| Compound | Space group | Functional | Mean atomic volume [Å³/atom] | measured |
|---|---|---|---|---|
| Sc3SbTe3 | #11 | r2SCAN+rVV10 | 28.6 | - |
| ThPd | #63 | r2SCAN | 24.7 | ThPd (Pnma): volume 24.25 Å³/atom (diffraction) |
| Sc3MgN | #221 | r2SCAN | 18.4 | - |
| Ca3MoO6 | P21/c | HSE06 | 12.8 | - |
| AlB2-type tantalum diboride | #191 | optB86b-vdW | 9.2 | volume 8.93 Å³/atom (diffraction) |
| La3PtSi2 | #62 | r2SCAN | 26.9 | - |
| Li4Ni3Fe(PO4)4 | Pm | r2SCAN+U | 9.9 | - |
| Ni3InN | Pm-3m | r2SCAN+rVV10 | 11.2 | - |